{"formula": "RhCo", "sg": "P-3m1", "case": "-0.5% uniaxial strain along [11-20]", "xc": "PBE", "magnetization M [μ_B/atom]": 0.00}
{"formula": "chalcopyrite zinc germanium phosphide", "sg": "I-42d, #122", "case": "under uniaxial strain of +1.5% in the [001] direction, other dimensions fixed", "lab value": "unstrained ZnGeP2 (I-42d): hole mass = 0.5 m_e (260 to 430 K, transport)", "xc": "PBEsol", "harmonic average of the effective mass of holes over crystal directions [m_e]": 0.184, "E_strain [meV per atom]": 1.687, "uniaxial stress (tension positive) [GPa]": 1.915}
{"formula": "CdZnCl4", "sg": "C2/m, #12", "xc": "PBE+D3(BJ)", "calculated VBM–CBM gap [eV]": 3.67}
{"formula": "TiNiGe", "sg": "Pnma", "case": "-1.2% biaxial strain in the (010) plane", "xc": "BLYP", "E_strain [meV per atom]": 3.253, "average in-plane stress (tensile positive) [GPa]": -2.947}
{"formula": "TiN (titanium nitride)", "lab value": "volume = 9.51 Å³/atom (diffraction)", "xc": "PBEsol", "atomic volume [A^3/atom]": 9.4}
{"formula": "MgZn7O8", "sg": "Pm", "case": "-1% uniaxial strain along [001]", "xc": "PBE", "a [angstrom]": 5.291, "b-axis lattice constant [angstrom]": 3.300, "cell length c [angstrom]": 11.24, "ρ_calc [g/cm3]": 5.159, "average nearest-neighbor distance [angstrom]": 1.993, "shortest bond length from O to its first coordination sphere [angstrom]": 1.979}
{"formula": "SnGe", "sg": "I-4m2, #119", "xc": "PBE", "a [angstrom]": 5.555, "cell length c [angstrom]": 3.081, "ρ_calc [g/cm3]": 6.686, "average nearest-neighbor distance [angstrom]": 2.882, "shortest bond length from Ge to its first coordination sphere [angstrom]": 2.882, "longest Ge bond length in the first coordination shell [angstrom]": 3.081}
{"formula": "Co5Ni", "sg": "P2/m, #10", "case": "+1.5% isotropic strain within the (001) plane", "xc": "PBEsol", "remark": "doubtful", "E_strain [meV per atom]": 7.023}